Tl3AsSe3 (R3m), at 1 GPa; r2SCAN; cell volume per atom 28.8 Å3/atom; vs experiment: Tl3AsSe3 (R3m) at ambient pressure: volume = 28.50 Å³/atom (diffraction)